Na3AlCSe (Ima2), (001) in-plane biaxial strain of -2% by DFT-PBEsol => mean atomic volume 19.5 Å3/atom
TiMoCN (P3m1), uniaxial [1-100] strain of -1% by AM05 => mean atomic volume 10.0 Å3/atom
GeSe (F-43m) by PET-OMAD-S (machine-learned potential) => mean atomic volume 29.9 Å3/atom [experimental value: GeSe (Pnma): volume 22.57 Å³/atom (diffraction)]
B2 IrAl by DFT-PBEsol => mean atomic volume 13.4 Å3/atom
SnSb (P4/mmm), uniaxial [110] strain of +1.5% by WC => mean atomic volume 28.9 Å3/atom [experimental value: unstrained SnSb (Fm-3m): volume 28.79 Å³/atom (diffraction)]
scheelite-type YCrO4, (001) in-plane biaxial strain of -1% by DFT-PBE => mean atomic volume 11.9 Å3/atom [experimental value: unstrained YCrO4 (I41/amd): volume 13.17 Å³/atom (diffraction)]
Sn5Si3 (P-43m) by DFT-PBE => mean atomic volume 30.0 Å3/atom
Dy3Co11C4 (P6/mmm) by DFT-PBE => mean atomic volume 11.5 Å3/atom
LaAl3C3 (P63/mmc) by DFT-PBEsol => mean atomic volume 13.3 Å3/atom
Hf2MoS3Te3 (Cm) by rev-vdW-DF2 => mean atomic volume 23.7 Å3/atom
NbW3Se8 (P-6m2) by rev-vdW-DF2 => mean atomic volume 20.9 Å3/atom
cubic perovskite YAlO3 by SevenNet-0 (machine-learned potential) => mean atomic volume 10.3 Å3/atom [experimental value: YAlO3 (P63/mmc): volume 12.34 Å³/atom (diffraction)]